Calculated properties

r²SCAN+rVV10 run on trigonal Mg₂SrN₂ [#164] finished: electron effective mass = 0.48 electron masses
r²SCAN run on rhombohedral sodium hydrogen selenide [#160] finished: electron effective mass = 0.29 electron masses
r²SCAN+rVV10 run on orthorhombic lead bromide [#58] finished: electron effective mass = 0.45 electron masses
r²SCAN+rVV10 run on trigonal InCa₂Te₂I₃ [#156] finished: electron effective mass = 0.26 electron masses
r²SCAN+rVV10 run on Na2Tl2P2S6 [C2/m] finished: electron effective mass = 0.51 electron masses
r²SCAN run on rhombohedral Ag₃K₃As₂ [#166] finished: electron effective mass = 0.35 electron masses
r²SCAN run on trigonal zinc antimonate [#162] finished: electron effective mass = 0.26 electron masses
r²SCAN+rVV10 run on RbSc5Te8 [C2/m] finished: electron effective mass = 0.77 electron masses
r²SCAN run on orthorhombic CdSr₂P₂ [#59] finished: electron effective mass = 0.31 electron masses
r²SCAN+rVV10 run on monoclinic CdPbI₄ [#12] finished: electron effective mass = 0.46 electron masses
r²SCAN run on RbZn4P3 [P4/mmm] finished: electron effective mass = 0.25 electron masses
r²SCAN run on tetragonal CuPb₄RbTe₅ [#82] finished: electron effective mass = 0.34 electron masses
r²SCAN+rVV10 run on orthorhombic BiBa₂TlS₄ [#65] finished: electron effective mass = 0.25 electron masses
r²SCAN run on orthorhombic LiRbO [#62] finished: electron effective mass = 0.43 electron masses
r²SCAN run on cubic Ga₅Sc₃O₁₂ [#230] finished: electron effective mass = 0.89 electron masses
r²SCAN+rVV10 run on ThTe3 [P21/m] finished: electron effective mass = 0.33 electron masses
r²SCAN+D4 run on trigonal HfSb₂Se₅ [#164] finished: electron effective mass = 0.64 electron masses
r²SCAN+rVV10 run on monoclinic Sn₃ZnCuP₅ [#5] finished: electron effective mass = 0.08 electron masses
r²SCAN+rVV10 run on trigonal Au₃TlS₂ [#164] finished: electron effective mass = 0.30 electron masses
r²SCAN run on hexagonal CuBa₂LiAs₂ [#187] finished: electron effective mass = 1.47 electron masses
r²SCAN+rVV10 run on monoclinic TlNaSb₂S₄ [#5] finished: electron effective mass = 0.65 electron masses
r²SCAN+rVV10 run on trigonal CrLiTe₂ [#164] finished: electron effective mass = 1.04 electron masses
r²SCAN run on monoclinic Ga₂InSe₃ [#8] finished: electron effective mass = 0.16 electron masses
r²SCAN+rVV10 run on orthorhombic boron monosulfide [#58] finished: electron effective mass = 0.71 electron masses
r²SCAN+rVV10 run on rhombohedral Tl₃SbS₃ [#160] finished: electron effective mass = 0.51 electron masses; vs measured: electron mass 0.12 m_e (10 K, from exciton line shapes in wavelength-modulated reflection)
r²SCAN run on SnSiO4 [I41/a] finished: electron effective mass = 0.32 electron masses
r²SCAN+rVV10 run on 6H-lead iodide finished: electron effective mass = 0.39 electron masses
r²SCAN run on orthorhombic Cu₂BaO₂ [#69] finished: electron effective mass = 0.33 electron masses
r²SCAN run on pyrite-type cadmium peroxide finished: electron effective mass = 2.51 electron masses
r²SCAN+D4 run on trigonal CuLi₅I₃Br₃ [#157] finished: electron effective mass = 0.37 electron masses
r²SCAN run on kyawthuite (bismuth antimonate) finished: electron effective mass = 0.80 electron masses
r²SCAN run on I-copper tungsten selenide finished: electron effective mass = 1.88 electron masses